Computed values

HSE06+D3 gives ZnAs<sub>2</sub>Te (R3m) (+1% (0001) biaxial strain) a volume per atom of 25 Å³/atom. HLE17 predicts that V2Sn3Se10 (P-3m1) (at 8 GPa) has a N(E) within ~0.4 eV of E<sub>F</sub> of 0.397 states/eV per atom, a degree of spin polarisation around E<sub>F</sub> of 63.83 % and a maximum local spin moment of 2.055 Bohr magnetons. GGA-PBEsol predicts that α-titanium (P6<sub>3</sub>/mmc) (+0.5% (11-20) biaxial strain) has a volume per atom of 17 Å³/atom. When unstrained Ti (P63/mmc) is measured, the volume is 17.66 Å³/atom (diffraction). r2SCAN meta-GGA gives PbSrCu<sub>2</sub>Lu<sub>2</sub>S<sub>6</sub> (Amm2) (uniaxial strain ∥ [100]: +1.5%) a harmonic mean of the directional hole effective masses of 1.369 m_0, a strain energy of 1.517 meV atom⁻¹ and a uniaxial stress σ (positive in tension) of 1.516 GPa. HSE06+D3(BJ) predicts that C<sub>2</sub>H<sub>2</sub>N<sub>4</sub>O<sub>12</sub> (P2<sub>1</sub>/c) has a theoretical energy band gap of 5.9 eV. HSE06 hybrid DFT gives silver gallium sulfide (R3m) a crystal density of 5.243 g/cc, an average distance from each atom to its closest neighbor of 2.442 Å, a unit-cell edge length a of 3.579 Å, a c-axis lattice parameter of 20.70 Å and a mean bond length between the Ga site and its 6 nearest neighbours of 2.463 Å. Experiment gives AgGaS2 (I-42d) a density of 4.7 g/cm³. r2SCAN meta-GGA predicts that Mg2Cd5Te7 (R3m) (+2.25% biaxial strain in the (0001) plane, other dimensions held) has a conduction-band effective mass of 0.11 m_0. PBEsol+DMFT predicts that PdFeS<sub>2</sub> (P-6m2) has a maximum long-time d-shell magnetic moment in the paramagnetic phase of 0.606 Bohr magnetons, an instantaneous d-shell moment (maximum over sites) of 1.785 Bohr magnetons and a quasiparticle mass enhancement factor m*/m<sub>b</sub> of 1.563. PET-OMat-S (machine-learned potential) gives NbVO<sub>4</sub> (P-4m2) (remark: without LO-TO splitting) a highest optical phonon frequency at Γ of 652 cm^-1. BLYP predicts that Ni3In (P63/mmc) (at 16 GPa) has a N(E) within ~0.2 eV of E<sub>F</sub> of 1.071 states/eV per atom, a degree of spin polarisation around E<sub>F</sub> of -36.31 % and a maximum local spin moment of 0.150 Bohr magnetons. GGA-PBEsol predicts that OsRu<sub>3</sub>Te<sub>4</sub>Se<sub>4</sub> (C2/m) (uniaxial strain ∥ [100]: +0.75%) has a volume per atom of 21 Å³/atom. GGA-PBEsol gives AlPd<sub>4</sub>La (Cmmm) a N(E) within ~0.2 eV of E<sub>F</sub> of 0.305 states/eV per atom, a Voigt–Reuss–Hill shear modulus of 49.43 GPa, a polycrystalline Young's modulus (Hill) of 132.6 GPa, a Poisson's ratio from the Hill-averaged bulk and shear moduli of 0.342, a longitudinal wave velocity of the polycrystalline aggregate of 4.713 km s⁻¹ and an aggregate shear-wave velocity V<sub>S</sub> of 2.312 km s⁻¹. r2SCAN meta-GGA gives CdO (Fm-3m) (-4.5% uniaxial strain along [001]) a crystal density of 8.271 g/cc, an average distance from each atom to its closest neighbor of 2.247 Å, a minimum distance from Cd to its nearest neighbors of 2.247 Å, a distance from cadmium to the furthest atom in its first coordination sphere of 2.395 Å and a strain averaged over the two transverse directions of 1.790 %. Experiment gives unstrained CdO (rock-salt, Fm-3m) a density of 8.15 g/cm³. HSE06 hybrid DFT gives a free-standing 2D crystal of Ge<sub>2</sub>Bi<sub>2</sub>Se<sub>5</sub> (in-plane strain: -0.5%, biaxial) an E<sub>vac</sub> − E<sub>VBM</sub> of 5.8 eV. HSE06 hybrid DFT gives As<sub>2</sub>Sb<sub>2</sub>Se<sub>3</sub>Te<sub>3</sub> (Pm) (remark: doubtful: it includes the strain energy of another functional's geometry) an E<sub>form</sub> of 0.1 eV/atom. SOGGA11 predicts that PbSnPd<sub>4</sub>Sc<sub>4</sub> (P4/mbm) (remark: doubtful: it includes the strain energy of another functional's geometry) has a ΔE relative to the P4/m configuration of 0.941 meV atom⁻¹.